vdW-DF3-opt2 predicts that ordered Hg0.5Cd0.5S0.5Te0.25Se0.25 (space group R3m) (1:1 superlattice) has a theoretical VBM–CBM gap of 0.00 eV. DFT (LDA) predicts that MnTe (space group Fm-3m) (remark: not the ground state) has a theoretical VBM–CBM gap of 0.00 eV. As measured, MnTe (hexagonal, P63/mmc) has an optical gap of 1.35 eV (80 K, optical absorption). HSEsol predicts that zircon-type DyAsO4 has a theoretical VBM–CBM gap of 0.00 eV. rVV10 gives laitakarite (Bi4Se2S) a theoretical VBM–CBM gap of 0.00 eV. DFT (LDA) predicts that YLuAg2Te4 (space group P-3m1) (2:2 superlattice) has a theoretical VBM–CBM gap of 0.46 eV. PBE0 predicts that K4ZnCdPbSn (space group Cm) has a theoretical VBM–CBM gap of 1.04 eV. DFT (r2SCAN) gives Ta2Nb2Mn3Fe (space group Pmm2) (4:4 superlattice) a theoretical VBM–CBM gap of 0.00 eV. hybrid DFT (HSE06) gives rocksalt VC a theoretical VBM–CBM gap of 0.00 eV. In the lab, VC (Fm-3m) shows a band gap of 0 eV (NaCl type, a metal, no gap). hybrid DFT (HSE06) gives ordered Zn0.5Cd0.5Se0.25Te0.75 (space group R3m) (4:4 superlattice) a theoretical VBM–CBM gap of 1.22 eV. r2SCAN0 predicts that RbCu2Cl2I (space group P21/m) has a theoretical VBM–CBM gap of 4.45 eV. hybrid DFT (HSE06) gives NaSrSb (space group F-43m) a theoretical VBM–CBM gap of 2.18 eV. DFT (r2SCAN) gives antiperovskite Ca3SnO (space group Pm-3m) (remark: doubtful) a theoretical VBM–CBM gap of 0.15 eV. TPSS predicts that ordered Fe2NiAl0.5Ga0.5 (space group P-4m2) (2:2 superlattice) has a theoretical VBM–CBM gap of 0.00 eV. GFN1-xTB (tight binding) predicts that ordered TiSe0.5S0.5 (space group P-6m2) (4:4 superlattice) has a theoretical VBM–CBM gap of 0.00 eV. PBE0@PBE gives Cd3Zn3SeSTe4 (space group Pm) (1 + 1 superlattice) a theoretical VBM–CBM gap of 1.78 eV. hybrid DFT (HSE06) gives Cd2HgSe2Te (space group Imm2) a theoretical VBM–CBM gap of 0.71 eV. mBEEF predicts that BaZnO2 (space group R-3m) has a theoretical VBM–CBM gap of 3.02 eV. DFT-PBEsol gives HfZrIr3Ni3 (space group Pmmm) (2:2 superlattice) a theoretical VBM–CBM gap of 0.00 eV. evGW@r2SCAN gives YScN2 (space group P4/mmm) (3:3 superlattice) a theoretical VBM–CBM gap of 0.93 eV. CAM-B3LYP gives ordered CuIn0.5Al0.5STe (space group P1) a theoretical VBM–CBM gap of 4.18 eV. DFT-PBEsol gives LaZnAlGaGe (space group P4mm) (1:1 superlattice) a theoretical VBM–CBM gap of 0.00 eV. DFT (LDA) predicts that ordered SnSSe0.75Te0.25 (space group P3m1) has a theoretical VBM–CBM gap of 0.00 eV. HISS predicts that Pt3Cu2 (space group R-3m) has a theoretical VBM–CBM gap of 0.00 eV. DFT-PBEsol predicts that YZnAsO (space group P4/nmm) has a theoretical VBM–CBM gap of 1.16 eV. When it is measured, the band gap is 1.9 eV (optical).